First-principles data

Crystal & Space group & System & Method & Remark & Result & experiment \\
\hline
tetragonal NaCuO & I4/mmm, tetragonal & - & r2SCAN meta-GGA & - & r2SCAN-calculated ε_inf 4.35 & - \\
Mg11HgB18O39 & P3m1 & - & HSE06 hybrid DFT & - & calculated Eg 5.27 eV & - \\
triclinic Sr5LaV2O7N3 & P-1, triclinic & - & HSE06 hybrid DFT & - & calculated lowest direct bandgap 3.56 eV & - \\
trigonal Ti2SnB3 & P-3m1, trigonal & (0001)-oriented surface & r2SCAN meta-GGA & - & work function 4.81 eV & - \\
orthorhombic magnesium orthovanadate & Cmce, orthorhombic & (110)-oriented surface & r2SCAN meta-GGA & - & E_surf 1.03 J m⁻² & - \\
monoclinic Nd4Sm2O9 & C2/m, monoclinic & - & HSE06 hybrid DFT & 4f levels left out & calculated lowest direct bandgap 5.25 eV & - \\
rhombohedral HgSi2O4 & R-3m, rhombohedral & hydrogen in an interstitial position & the study of a defect in HSE06 (with r2SCAN+rVV10's lattice and size correction) & - & donor level below the CBM (HSE06) 1.05 eV; EA − E_VBM of the defect (HSE06) 0.51 eV; deepest defect transition level measured from the nearer of the VBM and CBM (HSE06) 0.51 eV & - \\
monoclinic Ag2HgGeTe3Se & Cm, monoclinic & - & r2SCAN+rVV10 & - & calculated Eg 0.16 eV & - \\
Na2S·5H2O & Cmcm & - & r2SCAN meta-GGA & - & formation energy from the elements -1.11 eV/atom & formation enthalpy = -452.7 kcal/mol for Na2S(H2O)5, or -1.091 eV/atom (298 K) \\
orthorhombic Ba2Y2O5 & Ima2, orthorhombic & - & r2SCAN meta-GGA & - & mean atomic volume 18.6 Å^3/atom & - \\
delafossite copper gallium oxide & - & - & r2SCAN+U+rVV10 & - & mean atomic volume 10.8 Å^3/atom & volume = 11.32 Å³/atom (diffraction) \\
Ti6Ga2Ge4C3 & C2/c & - & r2SCAN meta-GGA & - & formation energy from the elements -0.66 eV/atom & - \\